GaAlNP (space group Pmm2), (001) plane strained biaxially by -1%
functional: DFT-PBEsol
longest distance from Ga to its first shell of neighbours: 2.266 Å
strain normal to the (001) plane: 1.137 %

HgAg$_{3}$ (space group Pm$\bar{3}$m)
functional: DFT-PBE
volume: 18.9 Å³ per atom

CrSBr (space group Pmmn), ferromagnetic (010) sheets with alternating magnetization
functional: optB88-vdW
largest spin moment on one atom: 2.938 μB
energy relative to the ferromagnetic start: 53.25 meV per Cr atom
experiment: CrSBr (orthorhombic FeOCl-type, Pmmn): ordered moment 3.09 μB (for Cr, 1.8 K, neutron powder diffraction)

GeSi$_{2}$ (space group Imm2), +1.6% biaxial strain parallel to (001), zero out-of-plane strain
functional: DFT-PBE
calculated smallest direct gap: 1.051 eV

Ti6ZnSn (space group P-6m2)
functional: DFT-PBEsol
lowest optical phonon at the zone centre (negative if imaginary): 111.5 cm⁻¹

SnSi$_{5}$Ge$_{6}$ (space group C2), (010) plane strained biaxially by -1%
functional: DFT-PBEsol
calculated band gap: 0.32 eV

In$_{4}$Ga$_{4}$SSe$_{7}$ (space group Pm), uniaxial strain ∥ [010]: +2.4%, transverse dimensions constant
functional: PBE+D3(BJ)
remark: doubtful: the gap is so narrow that the bands may be inverted
hole mass (harmonic mean over directions): 0.121 m_e

GeSi$_{2}$O$_{6}$ (space group C222), +1% uniaxial deformation along [001]
functional: PBE0
calculated band gap: 7.38 eV

HfSe$_{2}$ (space group P6$_{3}$/mmc), P = 2 GPa
functional: DFT (LDA)
density of states within about 0.2 eV of the Fermi level: 0.236 states/eV per atom
enthalpy relative to the octahedral (1T) structure: 175.8 meV/atom

In3P2Sb (space group C222)
functional: DFT-PBE
energy relative to the I-4m2 order: -0.209 meV/atom

Hf$_{3}$ZrTi$_{2}$N$_{6}$ (space group P$\bar{1}$)
functional: DFT-r2SCAN
calculated band gap: 0.00 eV

CdF$_{2}$ (space group P4$_{2}$/mnm), (001) plane strained biaxially by -2.4%
functional: DFT-PBEsol
mean electron effective mass: 0.41 electron masses
experiment: unstrained CdF2 (Fm-3m): electron mass 0.4 m_e

YLuO$_{3}$ (space group P3m1)
functional: DFT-PBEsol
density: 8.148 g/cm³
mean distance to the nearest neighbour: 2.223 Å
lattice constant a: 3.583 Å
lattice constant c: 5.717 Å
mean distance from the Y site to its 7 nearest neighbours: 2.338 Å

ZrNb$_{3}$WC$_{5}$ (space group R3m)
functional: DFT-PBEsol
density: 9.146 g/cm³
mean distance to the nearest neighbour: 2.216 Å
lattice constant a: 3.161 Å
lattice constant c: 38.65 Å
mean distance from the Zr site to its 6 nearest neighbours: 2.300 Å

Cs2TaNbO6 (space group P4/mmm)
functional: AM05
remark: doubtful
hole mass (harmonic mean over directions): 0.577 m_e

TiSnS4 (space group P-3m1)
functional: DFT-HSE06
calculated smallest direct gap: 1.272 eV

MnCuCd$_{2}$ (space group P4/mmm), +2.4% biaxial strain parallel to (001), zero out-of-plane strain
functional: DFT-PBEsol
net magnetic moment: 0.96 μB per atom

InGa$_{3}$Se$_{4}$ (space group P3m1)
functional: PBE+D3(BJ)
mean electron effective mass: 0.10 electron masses

LiPt$_{4}$Au$_{2}$Cd (space group Pmmm), +2.4% biaxial strain parallel to (001), zero out-of-plane strain
functional: DFT-r2SCAN
density of states within about 0.2 eV of the Fermi level: 0.433 states/eV per atom

TiNiSi$_{2}$ (space group P4/mmm), uniaxial strain ∥ [001]: +3%, transverse dimensions constant
functional: DFT-PBEsol
density of states within about 0.2 eV of the Fermi level: 0.501 states/eV per atom
energy relative to the unstrained cell: 9.196 meV/atom
uniaxial stress, positive in tension: 7.887 GPa

IrPt$_{2}$CuAl$_{2}$ (space group P$\bar{4}$m2)
functional: DFT-PBEsol
formation energy: -0.25 eV per atom

Na$_{2}$MoO$_{4}$ (space group Fd$\bar{3}$m), (001) plane strained biaxially by +2%
functional: DFT-PBEsol
energy relative to the unstrained cell: 3.434 meV/atom
mean in-plane stress, positive in tension: 1.973 GPa

Lu$_{3}$Mn$_{6}$Sb$_{2}$ (space group Im$\bar{3}$m)
functional: DFT-PBE
formation energy: -0.12 eV per atom

NiPtCu (space group P3m1)
functional: DFT-PBEsol
density: 14.01 g/cm³
mean distance to the nearest neighbour: 2.514 Å
lattice constant a: 2.640 Å
lattice constant c: 6.233 Å
mean distance from the Ni site to its 12 nearest neighbours: 2.589 Å

Ta$_{2}$Al$_{3}$C$_{4}$ (space group P6$_{3}$/mmc), (11$\bar{2}$0) plane strained biaxially by -1%
functional: DFT-PBEsol
volume: 10.9 Å³ per atom

γ′-Fe4N (space group Pm-3m), spins alternating (111) planes
functional: DFT-PBE
density: 7.406 g/cm³
mean distance to the nearest neighbour: 2.032 Å
experiment: Fe4N (E2_1 cubic, Pm-3m): density 7212 kg/m³

HgZn3S2Te2 (space group P3m1)
functional: PET-OMAD-S (machine-learned potential)
formation energy: -0.40 eV per atom

InGaAsP (space group Cm)
functional: DFT-PBEsol
lattice constant a: 13.56 Å
lattice constant b: 4.076 Å
lattice constant c: 7.060 Å
density: 5.019 g/cm³
mean distance to the nearest neighbour: 2.439 Å
β of the conventional cell: 100.0 °

Ta$_{2}$W$_{2}$Se$_{5}$Te$_{3}$ (space group P3m1), (0001) plane strained biaxially by -0.75%
functional: PBE+D3(BJ)
remark: doubtful: the average over energy may be far from the value at the Fermi level itself, and can even change the other way
density of states within about 0.4 eV of the Fermi level: 0.444 states/eV per atom

Mn$_{6}$PbGaC$_{2}$ (space group P4/mmm)
functional: DFT-PBE
calculated band gap: 0.00 eV

Ca$_{2}$AlTaO$_{6}$ (space group P4/mmm)
functional: DFT-PBE
volume: 11.9 Å³ per atom

InAlN$_{2}$ (space group Cm)
functional: DFT-PBEsol
hole mass (harmonic mean over directions): 0.470 m_e